First-principles data

Na5CuO2S (P4/mmm, no. 123); DFT (r2SCAN); atomic volume 18.4 A^3/atom; vs expt.: volume = 18.84 Å³/atom (diffraction)
cesium copper indium chloride Cs2CuInCl6 (P-3m1, no. 164); r2SCAN+rVV10; atomic volume 27.5 A^3/atom
NaBiMgIrO6 (R3, no. 146); DFT (r2SCAN); atomic volume 12.3 A^3/atom
Mo3O3Cl11 (Cm); DFT (r2SCAN); atomic volume 27.2 A^3/atom
Cs2Rb5CuF9 (C2/m); DFT (r2SCAN); atomic volume 22.1 A^3/atom
Ba2NH (P-3m1, no. 164); r2SCAN+rVV10; atomic volume 22.5 A^3/atom; vs expt.: Ba2NH (R-3m): volume = 23.97 Å³/atom (293 K, diffraction)
europium technetium hydride EuTcH8 (Amm2, no. 38); DFT (r2SCAN); atomic volume 8.9 A^3/atom
BaPr2MnS5 (I4/mcm); DFT-PBE; atomic volume 24.1 A^3/atom; vs expt.: volume = 23.84 Å³/atom (diffraction)
Ho2CoPa4O14 (C2/m); r2SCAN+U; atomic volume 12.6 A^3/atom
KAs4O6Br (P6/mmm, no. 191); r2SCAN+rVV10; atomic volume 17.5 A^3/atom; vs expt.: volume = 17.91 Å³/atom (diffraction)
Cs2ThI3Cl3 (P3m1, no. 156); DFT (r2SCAN); atomic volume 43.3 A^3/atom
Rb2Hg(TeO3)2 (R-3m, no. 166); r2SCAN+rVV10; atomic volume 18.8 A^3/atom
CoRuMoO6 (P42nm); r2SCAN+rVV10; atomic volume 9.9 A^3/atom
strontium vanadium manganese boride SrVMnB6 (Imm2, no. 44); DFT (r2SCAN); atomic volume 9.8 A^3/atom
TaNb3O6 (R-3); DFT (r2SCAN); atomic volume 13.7 A^3/atom
FrBaBiO4 (I4mm); DFT (r2SCAN); atomic volume 19.4 A^3/atom